When tetragonal PtIr3 (space group P4/mmm) is calculated with r²SCAN, the a is 2.730 Å, the c is 7.769 Å, the density is 22.13 g cm⁻³, the average nearest-neighbor distance ⟨dNN⟩ is 2.701 Å and the shortest interatomic distance d_min is 2.691 Å. We ran r²SCAN on Cu substituting for Pd (next to 6 Ag and 6 Pd) in PtPd2Ag3 (space group P-3m1) (25% Cu) and found that its a is 5.634 Å, its c is 6.907 Å, its ⟨dNN⟩ (dopant site, 12-fold coordination) is 2.808 Å and its change in average atomic volume is -1.318 %. We ran r²SCAN on trigonal Mg2SiO4 (space group P-3m1) and found that its a is 5.939 Å and its c is 4.777 Å. We ran HSE06 on Nb substituting for Ga (site 2 of 2) in β-Ga2Se3 (space group Cc) (1 in 12) and found that its a is 6.773 Å, its length of lattice vector b is 11.93 Å, its c is 6.736 Å, its ⟨dNN⟩ (dopant site, 4-fold coordination) is 2.530 Å and its change in average atomic volume is 1.669 %. We ran r²SCAN+rVV10 on CdI2-type HfTe2 and found that its a is 3.968 Å and its c is 6.786 Å. Experimentally, HfTe2 (P-3m1) has a = 3.951, c = 6.658 Å. When tetragonal AgMgCa4 (space group P4/mmm) is calculated with r²SCAN, the a is 3.790 Å and the c is 13.77 Å. When As_Sb in hexagonal NiCa6Sb2 (space group P-62m) (1 in 12) is calculated with r²SCAN, the a is 8.269 Å, the c is 4.464 Å, the ⟨dNN⟩ (dopant site, 9-fold coordination) is 3.226 Å and the change in average atomic volume is -0.848 %. We ran r²SCAN on monoclinic VZrO4F (space group C2/m) and found that its a is 9.010 Å, its length of lattice vector b is 6.787 Å and its c is 6.507 Å.